Calculated properties

RbInAs (P21/c) by r2SCAN+rVV10 => V/N 32.6 Å³ per atom
rhombohedral Ni8Zn3Ga3Sn10 (R3m) by OFR2 => V/N 17.5 Å³ per atom
Sc3HfC3 (Pm-3m) by r2SCAN+rVV10 => V/N 14.2 Å³ per atom
cubic CaMgPt6 (Fm-3m) by DFT (r2SCAN) => V/N 16.0 Å³ per atom
cubic Hf3Re3N (Fd-3m) by DFT (r2SCAN) => V/N 16.0 Å³ per atom
CaNi10Zn19 (P-1) by DFT (r2SCAN) => V/N 13.3 Å³ per atom
cubic Ag3VS4 (P-43m) by DFT (r2SCAN) => V/N 26.8 Å³ per atom
hexagonal Tm6AgTe2 (P-62m) by DFT-PBEsol => V/N 25.2 Å³ per atom
YPd2Cu6Au4 (Immm) by DFT (r2SCAN) => V/N 15.1 Å³ per atom
Sr15HgW8O40 (P1) by DFT (r2SCAN) => V/N 13.9 Å³ per atom
monoclinic IrBiSb (P21/c) by DFT (r2SCAN) => V/N 23.7 Å³ per atom
monoclinic Ga7As3O18 (P21/c) by r2SCAN+rVV10 => V/N 9.5 Å³ per atom
rhombohedral Al3BC (R3m) by DFT (r2SCAN) => V/N 12.2 Å³ per atom
orthorhombic InSe (Pnnm) by r2SCAN+rVV10 => V/N 26.3 Å³ per atom
TaNbO4 (C2/m) by DFT (r2SCAN) => V/N 13.6 Å³ per atom
LaTaO4 (P21) by hybrid DFT (HSE06) => V/N 13.7 Å³ per atom; vs lab value: LaTaO4 (Cmc21): volume = 13.61 Å³/atom (diffraction)
orthorhombic BaAu2GeSe4 (I222) by r2SCAN+rVV10 => V/N 27.5 Å³ per atom
trigonal AgBiS2 (P-3m1) by r2SCAN+rVV10 => V/N 23.9 Å³ per atom
orthorhombic CaPd3O4 (Cmmm) by r2SCANh => V/N 12.1 Å³ per atom; vs lab value: CaPd3O4 (Pm-3n): volume = 11.86 Å³/atom (diffraction)
trigonal Hf3TaIn2B6 (P3m1) by DFT (r2SCAN) => V/N 12.9 Å³ per atom
monoclinic K3Na3Sb2O8 (P2) by DFT-PBEsol => V/N 14.2 Å³ per atom
rhombohedral CsPt2Se3 (R-3m) by DFT (r2SCAN) => V/N 28.9 Å³ per atom
trigonal Sc6B8NF (P3m1) by DFT (r2SCAN) => V/N 10.8 Å³ per atom
Hf9Si8N16 (P-62m) by DFT (r2SCAN) => V/N 12.5 Å³ per atom